DFT results

rock-salt rubidium chloride (Fm-3m) / PBE+D3(BJ) / volume 36.1 Å³/atom [experiment: volume 35.60 Å³/atom (diffraction)]
strontium niobium titanium oxide Sr2NbTiO6 (I4/m) / r²SCAN / volume 12.5 Å³/atom